Calculated properties

## GeSe3 (P21/m), -1.6% biaxial strain in the (001) plane
r2SCAN+rVV10 results
lattice constant a: 5.554 Å
lattice constant b: 3.851 Å
lattice constant c: 9.399 Å
density: 5.315 g/cm³
mean distance to the nearest neighbour: 2.399 Å
shortest distance from Ge to its first shell of neighbours: 2.597 Å
lab value: unstrained GeSe3 (amorphous): density = 4.355 g/cm³ (293 K)

## intermetallic ZrAu4 (I4/m), -1% biaxial strain in the (001) plane
DFT-r2SCAN results
lattice constant a: 6.562 Å
lattice constant c: 4.170 Å
density: 16.26 g/cm³
mean distance to the nearest neighbour: 2.902 Å
shortest distance from Au to its first shell of neighbours: 2.897 Å
longest distance from Au to its first shell of neighbours: 3.001 Å

## GdScSi (gadolinium scandium silicide) (I4/mmm), +1.5% biaxial strain in the (001) plane
DFT-PBEsol results
lattice constant a: 4.230 Å
lattice constant c: 15.35 Å
density: 5.572 g/cm³
mean distance to the nearest neighbour: 2.915 Å
shortest distance from Gd to its first shell of neighbours: 3.025 Å
longest distance from Gd to its first shell of neighbours: 3.095 Å
lab value: unstrained GdScSi (I4/mmm): a = 4.234, c = 15.443 Å (powder X-ray diffraction)

## intermetallic CrMo3 (Fm-3m), at 5 GPa
DFT-r2SCAN results
lattice constant a: 6.126 Å
density: 9.819 g/cm³
mean distance to the nearest neighbour: 2.653 Å
mean distance from the Cr site to its 8 nearest neighbours: 2.653 Å